DFT results

At the r2SCAN level, SrNiBN in P4/nmm shows a surface energy for the energetically favored orientation and termination of 0.53 J/m2 and an electron work function for the energetically most favorable surface orientation and termination of 1.57 eV.
At the r2SCAN+rVV10 level, orthorhombic AsBiLi$_{2}$Sr$_{4}$Te$_{2}$ in Pmmn shows a bulk modulus B of 37 GPa.
According to r2SCAN, monoclinic IrSiTe in P2$_{1}$/c has an optical dielectric constant calculated with r2SCAN of 16.42.
According to r2SCAN, Ni15O14 in C2/m has a maximum on-site magnetic moment of 1.57 μ_B, a net magnetization of 0.00 T, a Fermi-level spin polarization magnitude of 0.00 % and an energy of the lowest non-ferromagnetic order relative to the ferromagnetic state of -149 meV per magnetic atom.
According to r2SCAN+rVV10, Rb2CdCl4 in I4/mmm has a hydrogenic donor ionization energy E$_{D}$ of 192.12 meV, a hydrogenic donor radius of 5.5 angstrom and an ε$_{static}$ (point-charge screening) of 8.6.
At the r2SCAN level, orthorhombic LiN$_{3}$Zr$_{2}$ in Immm shows a V/N of 11.7 Å³ per atom.
According to r2SCAN, triclinic CaF$_{12}$Sn$_{3}$ in P1 has a self-trapped hole level depth of 2.93 eV and an energy gain upon hole self-trapping of 1.45 eV.
According to r2SCAN, monoclinic Hf$_{15}$Li$_{32}$N$_{31}$Sc in Cm has a net magnetization of 0.00 μB/atom.
At the r2SCAN+U level, cubic CaMn$_{3}$O$_{4}$ in Pm$\bar{3}$m shows a V/N of 11.6 Å³ per atom.
At the HSE06 level, Mg25SnSe27 in Imm2 shows a calculated VBM–CBM gap of 0.97 eV.
According to r2SCAN+rVV10, Cs2Y2S3 in R-3m has a crystal density of 3.96 g/cm^3, an energy relative to competing phases of 53 meV/atom, a cohesion energy of 4.63 eV per atom and a density of states at the Fermi level of 0.37 per eV per atom.
According to HSE06, orthorhombic copper aluminum telluride in Pmc2$_{1}$ has a calculated VBM–CBM gap of 1.74 eV. In experiments on CuAlTe2 (I-42d), the band gap is 2.06 eV.
At the r2SCAN level, HfFe2Si2 in I4/mmm shows a ΔE$_{f}$ of -0.50 eV per atom.
According to r2SCAN+rVV10, monoclinic lead pyrotantalate in C2/c has a shear modulus of 52 GPa and an E-modulus of 132 GPa.
According to r2SCAN+rVV10, Rb15Ga(BF4)Br9Cl6 in R3m has a ΔE$_{f}$ of -2.20 eV per atom.
At the r2SCAN+rVV10 level, a neutral Cd vacancy in Hg2CdS3 in Cc shows a change in net spin moment caused by a single vacancy of 0.00 μ_B.
At the r2SCAN+rVV10 level, Sc6Ge5Se18 in P-3m1 shows a shear modulus of 12 GPa and an E-modulus of 32 GPa.
According to the study of adsorption in the RPA (on RPBE's orbitals and structures), a (11$\bar{2}$0)-oriented NiAs-type platinum monobismuthide surface (sites: 2) has a random-phase approximation (RPA) energy of atop-bound H minus that at its lowest-energy alternative site of 0.39 eV and an E$_{top}$ − E$_{other}$ for CO (RPA, most favorable other site) of 0.06 eV.
At the r2SCAN+rVV10 level, Mg18Ni8ZnGaSb8Te12 in Pm shows a net magnetization of 0.00 μB/atom.
According to r2SCAN+rVV10, Li3La2As3 in P63/mcm has a shear modulus of 32 GPa and an E-modulus of 80 GPa.
According to HSE06, PdCl2 in Pnnm has a ΔE$_{f}$ of -0.68 eV per atom. Experiment gives PdCl2 (phase not stated) a formation enthalpy of -172 kJ/mol.
At the r2SCAN level, orthorhombic Eu$_{2}$LiS$_{4}$Y in Pnma shows a crystal density of 4.63 g/cm^3, an energy relative to competing phases of 37 meV/atom, a cohesion energy of 4.99 eV per atom and a density of states at the Fermi level of 0.17 per eV per atom.
According to HSE06, monoclinic MgNiO$_{10}$SnTi$_{3}$ in P2/m has a calculated minimum direct band gap of 3.45 eV, a crystal density of 4.50 g/cm^3 and an energy relative to competing phases of 41 meV/atom.
At the r2SCAN level, monoclinic strontium monogermanide in P2$_{1}$/c shows a crystal density of 4.68 g/cm^3, an energy relative to competing phases of 71 meV/atom and a cohesion energy of 3.49 eV per atom.